Calculated properties

1. Pd7Al12 (space group P3m1): MS2 mass density 5.70 g/cc, Fermi-level density of states 0.29 per eV per atom
2. YAlO3 (space group Pnma): SCAN total magnetic moment per atom 0.00 μ_B/atom
3. tetragonal KAlGe$_{2}$P$_{4}$ (space group I$\bar{4}$m2, #119): r2SCAN mass density 3.13 g/cc, E$_{compound}$ − E$_{competing}$ phases 137 meV/atom, E$_{coh}$ 3.49 eV/atom, Fermi-level density of states 0.17 per eV per atom
4. orthorhombic Ba$_{2}$HfZrN$_{4}$ (space group Pmma, #51), species: H2O: r2SCAN −ΔE$_{rxn}$ for H$_{2}$O uptake 2.69 eV per molecule, relative mass taken up as H$_{2}$O in the first step 4.5 %
5. tetragonal FeRh (space group P4/nmm, #129): r2SCAN shear modulus G 89 GPa, Young's modulus E 233 GPa [experiment: FeRh (Pm-3m): Young's modulus 170 GPa (measured Young's modulus)]
6. triclinic BiCuF$_{8}$ (space group P$\bar{1}$, #2): HSE06+D3 E$_{f}$ -1.63 eV/atom
7. LiCa3PtO6 (space group R-3c): r2SCAN E$_{f}$ -2.30 eV/atom
8. orthorhombic Al$_{2}$Se$_{3}$ (space group Cmc2$_{1}$, #36): r2SCAN atomic volume 25.6 Å³/atom [experiment: Al2Se3 (Cc): volume 24.63 Å³/atom (diffraction)]
9. KCaAgSnO4 (space group P21/c), (100) surface: r2SCAN+rVV10 E$_{surf}$ 0.96 J m⁻²
10. β-eucryptite (LiAlSiO$_{4}$) (space group P6$_{4}$22, #181): HSE06 calculated E$_{gap}$ 6.53 eV
11. hexagonal Ba$_{3}$NiC$_{6}$ (space group P6$_{3}$/m, #176): r2SCAN+rVV10 total magnetic moment per atom 0.00 μ_B/atom
12. NaCuSnTe2 (space group Pnma), (001) surface: r2SCAN E$_{surf}$ 0.17 J m⁻²
13. trigonal Sc$_{2}$TiGa (space group P$\bar{3}$m1, #164): r2SCAN (remark: the magnetic order is undecided) maximum on-site magnetic moment 1.13 μB, magnetisation μ$_{0M}$ 0.14 T, magnitude of the spin polarization at the Fermi level 32 %
14. Sc6Al4B9 (space group P-3m1): r2SCAN total magnetic moment per atom 0.00 μ_B/atom
15. cubic Ra$_{2}$HfTiO$_{6}$ (space group Fm$\bar{3}$m, #225): HSE06 calculated smallest direct gap 3.92 eV, calculated band gap in the presence of spin-orbit coupling 3.72 eV
16. tetragonal Zr$_{6}$Pd$_{2}$Zn (space group I4/mmm, #139): r2SCAN atomic volume 20.1 Å³/atom